Computed values

compound	space group	system	method	remark	result	expt.
antifluorite Na₂Se	-	-1% (110) biaxial strain	GW (G0W0 from PBE)	-	computed smallest valence-to-conduction band gap at the same k-point 3.574 eV	-
ZnGeN₂	R3m	-	PW91	-	lowest zone-center optical phonon frequency (negative if imaginary) 119.4 cm^-1	-
Ga₂B₃P₅	Imm2	-	PBEsol	-	volume per atom 14.6 Å³/atom	-
Al₃InSb₄	Pmm2	lattice parameters set to GaAl₃Sb₄ values	LDA	-	electronic density of states near the Fermi level (within about 0.2 eV) 0.578 states/eV per atom	-
wurtzite BP	P63mc	-	PET-OMat-S (machine-learned potential)	-	volume per atom 11.8 Å³/atom	BP (F-43m): volume = 11.68 Å³/atom (diffraction)
PtMnSr₃O₆	R3̄c	-	PBE+U	-	unit-cell edge length a 9.747 angstrom; lattice constant c 11.44 angstrom	-
CsPbIClBr	Pmmm	-	PBEsol	-	ΔHf -1.37 eV/atom	-
CdHgZnTe3	Imm2	-	revTPSS	-	electron band mass 0.05 m0	-
InAlS3	P63/mmc	-	PBE	-	electron band mass 0.16 m0	-
TiPI	P3m1	-	r2SCAN+rVV10	-	ΔHf -0.84 eV/atom	-
NiPt₃Ge₂Si₂	Pm	-	PET-OMat-S (machine-learned potential)	without LO-TO splitting	ω_max(Γ) 375 cm^-1	-
LiAl	P6̄m2	-	PBEsol	-	lowest zone-center optical phonon frequency (negative if imaginary) 210.7 cm^-1	-
rocksalt LaN	Fm3̄m	+1.5% shear, axes [110] and [001]	HSEsol	-	computed smallest valence-to-conduction band gap at the same k-point 0.724 eV	-
h-BN	-	-	r2SCAN+rVV10	-	unit-cell edge length a 2.501 angstrom; lattice constant c 6.532 angstrom; calculated density 2.329 g/cm3; average nearest-neighbor distance ⟨dNN⟩ 1.444 angstrom; shortest N–neighbor distance in the first coordination shell 1.444 angstrom; longest N–neighbour distance in the first coordination sphere 1.444 angstrom	a = 2.51, c = 6.69 Å (hexagonal, 293 K), density = 2.27 g/cm³ (hexagonal, theoretical density)
Mo2SSe3	-	sheet, -1.5% biaxial strain in its plane	PBE0@PBE	-	computed smallest valence-to-conduction band gap at the same k-point 2.837 eV	-
Ru2Co2NiSi10	R3m	-	CHGNet 0.3.0 (machine-learned potential)	-	volume per atom 13.9 Å³/atom	-